{"compound": "monoclinic Ga2GeO5", "space_group": "C2/c", "method": "HSE", "calculated minimum direct energy gap [eV]": 4.01}
{"compound": "orthorhombic PdGeS3", "space_group": "Pmma", "method": "HSE", "calculated minimum direct energy gap [eV]": 2.68, "ρ_calc [g/cm³]": 3.29, "energy above the convex hull of competing phases [meV atom⁻¹]": 9, "measured": "PdGeS3 (monoclinic): density 4.298 g/cm³ (X-ray density)"}
{"compound": "trigonal Ag4PbSI4", "space_group": "P3m1", "method": "HSE", "calculated minimum direct energy gap [eV]": 1.82}
{"compound": "rhombohedral Cu2ScInO4", "space_group": "R-3m", "method": "HSE", "calculated minimum direct energy gap [eV]": 3.11, "ρ_calc [g/cm³]": 5.50, "energy above the convex hull of competing phases [meV atom⁻¹]": 3}
{"compound": "orthorhombic TlOCN", "space_group": "Ima2", "method": "HSE", "calculated minimum direct energy gap [eV]": 3.45}
{"compound": "trigonal BaGaSiH", "space_group": "P3m1", "method": "HSE", "calculated minimum direct energy gap [eV]": 1.54}
{"compound": "LiSbP2Se6", "space_group": "Pc", "method": "r²SCANh", "calculated minimum direct energy gap [eV]": 1.99, "ρ_calc [g/cm³]": 4.37}
{"compound": "monoclinic RbCuZnI6", "space_group": "P2", "method": "HSE", "calculated minimum direct energy gap [eV]": 1.66}
{"compound": "SeBr2Cl2", "space_group": "I-42m", "method": "HSE", "calculated minimum direct energy gap [eV]": 3.40}
{"compound": "orthorhombic PbBiO2F", "space_group": "P2221", "method": "GGA-PBEsol", "calculated minimum direct energy gap [eV]": 2.01}
{"compound": "tetragonal copper aluminum telluride", "space_group": "P-4m2", "method": "HSE", "calculated minimum direct energy gap [eV]": 1.64, "ρ_calc [g/cm³]": 5.20, "energy above the convex hull of competing phases [meV atom⁻¹]": 10, "measured": "CuAlTe2 (I-42d): band gap 2.06 eV; CuAlTe2 (chalcopyrite, I-42d): density 5.5 g/cm³"}
{"compound": "trigonal Y2ONCl", "space_group": "P3m1", "method": "HSE", "calculated minimum direct energy gap [eV]": 4.13}